Simulation summary

Crystal, Space group, System, Functional, Remark, Result, observed
Al5 In1 N6, "P-3m1, No. 164", +1.8% shear strain between [1-100] and [0001], PBE+D3, -, calculated minimum direct band gap 3.498 eV, -
NbSb2, C2/m, -, DFT (r2SCAN), -, mean atomic volume 23 Å^3/atom, volume 22.35 Å³/atom (diffraction)
Cu1 Fe2 O6 Sr3, "P4/mmm, No. 123", -, DFT (r2SCAN), -, net magnetic moment μ 0.6 μB/atom, -
Cl3 K2 Na1, "P-3m1, No. 164", +1.2% biaxial strain in the (0001) plane, r²SCAN+D3(BJ), -, mean atomic volume 27 Å^3/atom, -
B1 BaS, -, -, PBE+SOC, -, arithmetic mean of the Voigt and Reuss shear moduli 24.96 GPa; VRH Young's modulus 62.72 GPa; second-order elastic constant C11 94.14 GPa; second-order elastic constant C12 17.26 GPa; second-order elastic constant C44 18.57 GPa; ν_VRH 0.256, -
Cu2 Pd1, "P-3m1, No. 164", -, DFT-PBEsol, -, ρλ along the c-axis 10.55 10⁻¹⁶ Ω m², -
Na5LiS6, Amm2, -, WC, -, conduction-band effective mass 0.33 m_e, -
B1 Co1 Fe1, "Ima2, No. 46", -, DFT-PBEsol, -, DOS near EF (about ±0.2 eV) 0.739 states/eV per atom; spin polarization ratio near the Fermi energy -24.52 %; maximum local spin moment 1.943 μB, -
ordered InP0.25As0.75, "Pmm2, No. 25", +1.2% biaxial strain in the (001) plane, GFN1-xTB (tight binding), -, minimum optical phonon frequency ω_min at the Γ point (imaginary modes negative) 17.86 cm-1, -
Fe1 Mn1 Ni1, "P3m1, No. 156", -, MEAM (force field), without LO-TO splitting, ω_max(Γ) 232 cm-1, -
Cd2 Te3 Zn1, "Imm2, No. 44", -, HSE06@PBE, -, calculated bandgap energy 1.6 eV, -
Bi3 O1 Te2, "P-3m1, No. 164", -, PBE+D3(BJ), -, mass density 8.984 g/cm3; nearest-neighbor distance averaged over all atoms 2.855 Å; unit-cell edge length a 4.082 Å; lattice parameter c 23.01 Å; mean distance between the oxygen site and the 3 closest atoms 2.373 Å, -